First-principles data

[GGA-PBE] monoclinic ZrHfSi₂(010) surface (P2₁/m, #11), 7.6 Å film: density of states within about 0.2 eV of the Fermi level = 0.454 states/eV per atom
[r²SCAN] Si5C2Ge3 (Cm) (remark: doubtful: it includes the strain energy of another functional's geometry): formation energy = 0.22 eV/atom
[PBE+D3(BJ)] rhombohedral TlLuAsCl (R3m, #160): lowest optical phonon at the zone centre (negative if imaginary) = 52.94 cm⁻¹
[r²SCAN] Mg2TiGeO6 (R3): volume = 10.0 Å³/atom
[GGA-PBE] AgCuAl2 (Imm2), (100) surface, 7.3 Å film: calculated band gap = 0.00 eV
[GGA-PBE] L10 HgPd, neutral Hg vacancy (VHg), 32-atom cell: density of states within about 0.4 eV of the Fermi level = 0.288 states/eV per atom
[GGA-PBEsol] hexagonal Ag₂Th(101̄1) surface (P6/mmm, #191), 10.3 Å film: calculated band gap = 0.00 eV
[GGA-PBE] rock salt MgSe(110) surface (Fm3̄m, #225), 11.7 Å film: surface energy = 0.68 J/m2
[r²SCAN] chalcopyrite CdGeAs2 (I-42d), (110) surface, 12.6 Å film: calculated smallest direct gap = 0.996 eV; vs measured: bulk CdGeAs2 (I-42d): band gap 0.53 eV
[MACE-MPA-0 (machine-learned potential)] BAl2As2Sb (Imm2), (100) surface, 7.8 Å film: surface energy = 0.54 J/m2
[GGA-PBEsol] cubic OsCaSrH₆ (F4̄3m, #216), Re-for-Os substitution (ReOs), 1 in 4: calculated widest gap near the Fermi level = 1.890 eV, calculated gap between filled and empty levels = 0.000 eV
[HSE06@PBE] monoclinic SnSiO₄ (P2, #3): calculated band gap = 4.54 eV